Calculated properties

When Ti2Ge (P6_3/mmc) is calculated with DFT (r2SCAN), the density ρ is 5.96 g cm⁻³, the E_hull (compound itself excluded from the hull) is 63 meV per atom, the energy of cohesion is 5.02 eV per atom and the electronic DOS g(E_F) is 0.08 per eV per atom.

We ran DFT (r2SCAN) on ScAl7Ta16O48 (Fmmm) and found that its E_form is -3.08 eV per atom.

In the lab, Sb2AsS2 (C2/m) shows a volume of 24.04 Å³/atom (diffraction). We ran r2SCAN+rVV10 on Sb2AsS2 (C2/m) and found that its mean atomic volume is 24.6 Å³/atom.

We ran hybrid DFT (HSE06) on CdAg2SiSeS3 (Cm) and found that its E_form is -0.54 eV per atom.